Simulation summary

Calculations on a Hf$_\text{Zr}^{0}$ center in Zr$_3$HfN$_4$ [Pm$\bar{3}$m, #221] (32-atom cell) with DFT (PBEsol) yield an average displacement of first-nearest-neighbor atoms away from the defect site of -0.037 angstrom and a largest displacement of a host atom of 0.038 angstrom.
Calculations on Ruddlesden–Popper CdCs$_2$Cl$_4$ with PBE+D3(BJ) yield a single-crystal elastic constant C44 of 4.05 GPa, a Poisson's ratio (Voigt–Reuss–Hill average) of 0.337, a longitudinal acoustic velocity (polycrystalline average) of 3.018 km/s, an isotropic aggregate V$_S$ of 1.496 km/s and a θ$_D$^el of 154.8 K.
With HSE06@PBE, we obtain for Zn$_2$GeO$_4$(110) surface [I$\bar{4}$2d, #122] (12.6 Å film) an ionization potential (IP) of 8.99 eV.
With DFT (LDA), we obtain for a sheet of ZrSeTe [P3m1] (2 layers) an electron work function of 5.15 eV.
Calculations on a Sb$_\text{i}^{0}$ center in In$_6$As$_5$Sb [Pm, #6] (24-atom cell, from the pure elements) with DFT (PBE) (remark: doubtful) yield a formation energy of 2.78 eV.
Calculations on Cu$_2$O(111) surface [Pn$\bar{3}$m, #224] (9.8 Å film) with RPBE (remark: doubtful: it includes the strain energy of another functional's geometry) yield a surface energy γ of 0.45 J/m2.
With PW91, we obtain for Al substituting for C in CaZnC2O6 [R-3] (1 in 8) a net μ$_{spin}$ per cell of 1 Bohr magnetons and a maximum site-projected spin moment of 0.147 Bohr magnetons.
With PET-OMat-S (machine-learned potential), we obtain for the (11-20) surface of RuCuAl4 [R-3m] (4.1 Å film) a surface energy γ of 1.28 J/m2.
Calculations on a Hf$_\text{In}^{0}$ center in InHf$_2$C MAX phase (32-atom cell, from the pure elements) with DFT (r2SCAN) yield a formation energy of 1.66 eV.
Experiment gives NbTe2 (C2/m) a = 19.321, b = 3.634, c = 9.308 Å (295 K, powder XRD, on the paper's own axes) and a density of 7.6 g/cm³. Calculations on distorted 1T-NbTe$_2$ with DFT (PBE) yield a unit-cell parameter a of 15.05 angstrom, a b of 3.646 angstrom, a lattice parameter c of 9.586 angstrom, a mass density of 7.098 g/cc, a ⟨d$_{NN}$⟩ of 2.753 angstrom and a conventional unit-cell parameter β of 111.7 deg.
Calculations on InAl3O6 [R3] with MACE-MPA-0 (machine-learned potential) yield a single-crystal elastic constant C44 of 98.88 GPa.
Calculations on a neutral Pd vacancy (site 2 of 2) in Pd3Cu [I4/mmm] (32-atom cell, Cu-rich) with AM05 (remark: doubtful: it includes the strain energy of another functional's geometry) yield a formation energy of 1.60 eV.
Calculations on Al$_3$Rh(111) surface [Pm$\bar{3}$m, #221] (4.4 Å film) with WC yield a mean density of states in a window of roughly ±0.2 eV centred on E$_F$ of 0.361 states/eV per atom.
Calculations on cubic Sn$_3$Y(111) surface (8.0 Å film) with DFT (r2SCAN) yield a surface energy γ of 0.44 J/m2.
With EAM (force field), we obtain for Al$_4$Ti [Immm, #71] (remark: doubtful: it relaxed to a cell whose proportions differ from the given one's by over 8%) a volume of 17.0 Å^3/atom.
With DFT (PBEsol), we obtain for a Te$_\text{Br}$ center in CsCl-type CsBr [Pm$\bar{3}$m, #221] (1 in 16) a unit-cell parameter a of 4.267 angstrom, an avg. dopant–NN distance (8 neighbors) of 3.774 angstrom and a volumetric strain based on volume per atom of 1.444 %.
With HSE06@PBE, we obtain for phenacite-type Ge$_3$N$_4$(0001) surface (7.7 Å film) a calculated E$_g$^dir of 2.060 eV.
Calculations on the (11-20) surface of Al2NP [P3m1] (6.9 Å film) with PBEsol+D3 (remark: doubtful: it includes the strain energy of another functional's geometry) yield a surface energy γ of 0.68 J/m2.
When CoCl2 (rhombohedral, R-3m) is measured, the ordered moment is 3 μB (for Co, neutron diffraction). Calculations on CoCl$_2$ [C2/m, #12] with rVV10 yield a maximum site-projected spin moment of 2.475 Bohr magnetons.
When bulk TiO2 (anatase, I41/amd) is measured, the band gap is 3.2 eV (bulk value). With HSEsol, we obtain for baddeleyite-type TiO$_2$(100) surface (14.1 Å film) a calculated E$_g$ of 3.70 eV.
Calculations on a sheet of In3AlGa2S3Se3 [Cm] (3 layers) with PBE0@PBE (remark: doubtful: differences from other cells or methods may come from unequal k-meshes, smearings or other settings) yield a calculated E$_g$ of 2.23 eV.
Calculations on CdMgS$_2$(11$\bar{2}$0) surface [P3m1, #156] (12.2 Å film) with r2SCAN+rVV10 yield an ionization potential (IP) of 6.52 eV.
With DFT (PBEsol), we obtain for SnGeO$_4$(001) surface [P2$_1$/c, #14] (7.4 Å film) an E$_{vac}$ − E$_{CBM}$ of 6.48 eV.
Calculations on MoW$_2$Ge$_2$Si$_4$(010) surface [Imm2, #44] (19.6 Å film) with DFT (PBE) yield a mean density of states in a window of roughly ±0.2 eV centred on E$_F$ of 0.402 states/eV per atom.
Calculations on the (11-20) surface of wurtzite ZnS [P63mc] (7.7 Å film) with Stillinger-Weber (force field) yield a surface energy γ of 1.19 J/m2.
Calculations on the (100) surface of Ge2Si [Pmn21] (6.0 Å film, hydrogen-capped) with PW91 yield an E$_{vac}$ − E$_{CBM}$ of 3.15 eV.
Experimentally, GaAl2N3 (alloy, P63mc) has a band gap of 4.87 eV (film, optical transmittance and reflectance). With DFT (r2SCAN), we obtain for a S$_\text{N}$ center (next to 2 Al and 4 Ga) in GaAl$_2$N$_3$ [I4/mmm, #139] (1 in 15) a calculated maximum gap around the Fermi energy of 2.139 eV and a calculated highest occupied to lowest unoccupied eigenvalue gap of 0.000 eV.
With DFT (r2SCAN), we obtain for 3R-InCuO$_2$(11$\bar{2}$0) surface (5.0 Å film) an E$_{vac}$ − E$_{CBM}$ of 4.04 eV.
Calculations on GaYO$_3$ [R$\bar{3}$c, #167] with DFT (PBEsol) yield a mass density of 6.278 g/cc, a ⟨d$_{NN}$⟩ of 2.013 angstrom, a unit-cell parameter a of 5.430 angstrom, a lattice parameter c of 12.84 angstrom and a Ga–neighbour distance averaged over the 6 closest atoms of 1.966 angstrom.
As measured, Ge2SSe (alloy, Pnma) has a smallest direct gap of 1.38 eV (polarised absorption and photoreflectance). With optB86b-vdW, we obtain for Ge$_2$SSe [Pmc2$_1$, #26] a calculated E$_g$^dir of 1.265 eV.
With DFT (PBEsol), we obtain for a V$_\text{N}^{0}$ center (next to 3 Ga and 1 Si) in Ga$_6$ZnSiN$_8$ [P$\bar{4}$2m, #111] (32-atom cell, from the pure elements) a formation energy of 4.27 eV.
In the lab, NiTiSi (Pnma) shows a volume of 13.19 Å³/atom (diffraction). Calculations on half-Heusler NiTiSi with DFT (PBE) yield a volume of 14.4 Å^3/atom.